{"compound": "WCr4Mo2", "space_group": "R-3m", "method": "vdW-DF-C09", "electronic density of states near the Fermi level (within about 0.2 eV) [states/eV per atom]": 0.675}
{"compound": "Na4HgP2", "space_group": "R-3m, No. 166", "system": "under uniaxial strain of +0.75% in the [0001] direction", "method": "PBEsol", "mean atomic volume [A^3/atom]": 26.0, "observed": "unstrained Na4HgP2 (R-3m): volume = 26.32 Å³/atom (diffraction)"}
{"compound": "HfGeO4", "space_group": "C2/m", "method": "r2SCAN", "onset energy of strong light absorption (abs. coeff. 10/μm) [eV]": 5.404, "R at 589 nm [%]": 10.31, "589 nm refractive index": 1.946, "extinction coefficient κ (λ = 589 nm)": 0.000, "193 nm refractive index": 2.506, "extinction coefficient κ (λ = 193 nm)": 0.418}
{"compound": "ScAuV2O7", "space_group": "C2, No. 5", "method": "r2SCAN-L", "remark": "doubtful", "hole eff. mass (directional harmonic avg.) [m₀]": 2.219}
{"compound": "Ag2TiGaO4", "space_group": "C2/m, No. 12", "method": "PBEsol", "D_calc [g/cm^3]": 6.841, "average nearest-neighbor distance [Å]": 2.030, "unit-cell parameter a [Å]": 5.134, "length of lattice vector b [Å]": 2.962, "length of lattice vector c [Å]": 12.68, "β (conventional cell) [°]": 90.07}
{"compound": "CoV", "space_group": "Pm-3m, No. 221", "system": "uniaxial strain ∥ [110]: +1%, transverse dimensions constant", "method": "PBEsol", "average nearest-neighbor distance [Å]": 2.474, "min. V–1NN distance [Å]": 2.474, "distance from vanadium to the furthest atom in its first coordination sphere [Å]": 2.490}
{"compound": "HfNb3Co8Al4", "space_group": "Pm-3m", "method": "PBEsol", "electronic density of states near the Fermi level (within about 0.4 eV) [states/eV per atom]": 0.557, "spin polarization P close to the Fermi level [%]": 22.40, "largest on-site spin moment [Bohr magnetons]": 0.887}
{"compound": "TlOBr", "space_group": "Pmmn, No. 59", "method": "PET-OMAD-S+D3(BJ) (machine-learned potential)", "bulk modulus B0 [GPa]": 37}
{"compound": "Ti2Nb2Cu3", "space_group": "P3m1, No. 156", "method": "HSE06", "mean atomic volume [A^3/atom]": 14.9}
{"compound": "Ba3CaSn2O9", "space_group": "P-3m1, No. 164", "system": "-1% equibiaxial strain in (10-10)", "method": "r2SCAN", "mean atomic volume [A^3/atom]": 15.1}
{"compound": "CsSbTe2", "space_group": "R3m", "method": "WC", "theoretical band gap [eV]": 0.68}
{"compound": "MgCu2SiS2Se2", "space_group": "C2", "method": "HSE06", "theoretical Eg^dir [eV]": 2.506, "hole eff. mass (directional harmonic avg.) [m₀]": 0.575}
{"compound": "Li8WSe3O16", "space_group": "P2, No. 3", "method": "HSE06", "onset energy of strong light absorption (abs. coeff. 10/μm) [eV]": 5.012, "R at 589 nm [%]": 8.773, "589 nm refractive index": 1.842, "extinction coefficient κ (λ = 589 nm)": 0.000, "193 nm refractive index": 1.983, "extinction coefficient κ (λ = 193 nm)": 0.505}
{"compound": "MgCu2HfTe4", "space_group": "I-42m, No. 121", "method": "PET-OMat-S+D3(BJ) (machine-learned potential)", "formation enthalpy [eV/atom]": -0.32}
{"compound": "IrCo5Ag2", "space_group": "Amm2", "system": "+1% uniaxial strain along [001], other dimensions held", "method": "HSE06", "theoretical band gap [eV]": 0.00}
{"compound": "NpSn3", "space_group": "P4/mmm, No. 123", "system": "+0.5% equibiaxial strain in (100)", "method": "LDA", "electronic density of states near the Fermi level (within about 0.4 eV) [states/eV per atom]": 1.815, "largest on-site spin moment [Bohr magnetons]": 3.605, "observed": "unstrained NpSn3 (AuCu3 type, Pm-3m): ordered moment = 0.3 μB (for Np, Mössbauer resonance)"}